YMnAl [P4/nmm] by PW91 -> calculated band gap 0.00 eV
Ta3Nb4N7 [I4/mmm], -3% biaxial strain in the (001) plane by optB88-vdW -> calculated band gap 0.00 eV
CsAu3O2 [P-3m1] by PBEsol+U (remark: doubtful: it relaxed to a cell whose proportions differ from the given one's by over 8%) -> calculated band gap 1.60 eV
AlBN2 [Cmm2] by r2SCAN+rVV10 -> calculated band gap 2.77 eV
ZrPtGe [F-43m], at 4 GPa by SCAN -> calculated band gap 1.56 eV
Nb4C3Ge [P63/mmc] by GGA-PBEsol -> calculated band gap 0.00 eV
HZO [Pc], +0.5% biaxial strain in the (001) plane by GGA-PBEsol -> calculated band gap 3.86 eV
Cs4Au6S5 [P31m], at 0.5 GPa by HSE06@PBE -> calculated band gap 3.12 eV
cesium chloride [Fm-3m], on the lattice of RbCl by GW (G₀W₀@PBE) -> calculated band gap 7.69 eV; vs measured: unstrained CsCl (CsCl type, Pm-3m): band gap 8.3 eV (mostly low-temperature values)
In5Ga3Te3Se5 [Cm], -2% uniaxial strain along [010] by PBE+D3(BJ) -> calculated band gap 0.29 eV
Rb3K3Cu2O2 [P-4m2], on the lattice of Rb3K3Au2O2 by AM05 -> calculated band gap 0.16 eV
InPS4 [I-4] by GGA-PBE -> calculated band gap 2.36 eV; vs measured: band gap 3.44 eV
SrBi2SnO6 [R32] by HSE -> calculated band gap 1.58 eV
ZrSeTe, two-dimensional structure by HSE -> calculated band gap 0.95 eV
rutile titania by GW (G₀W₀@LDA) -> calculated band gap 3.13 eV; vs measured: band gap 3.0 eV (rutile, direct)
NaNCO [R3m] by HSE06@PBE -> calculated band gap 5.88 eV
ScGaZnO4 [R3m], on the lattice of InGaZnO4 by revTPSS -> calculated band gap 2.12 eV
NbWSn2S8 [Cm], +3% uniaxial strain along [100], other dimensions held by optB88-vdW -> calculated band gap 0.00 eV
Cd3Zn5O8 [Pm] by HSE06@PBE -> calculated band gap 1.67 eV
Sn2S3Se, two-dimensional structure by GGA-PBE -> calculated band gap 1.09 eV
BaCaTi2O6 [P4/mmm] by GW (G₀W₀@PBE) -> calculated band gap 3.21 eV
molybdenum tetraboride [Immm] by rev-vdW-DF2 -> calculated band gap 0.00 eV
ZrTiSn2S8, sheet by r²SCAN -> calculated band gap 1.14 eV
Li2CoMn3O8 [R3m], -0.5% biaxial strain in the (0001) plane by PBEsol+U -> calculated band gap 0.51 eV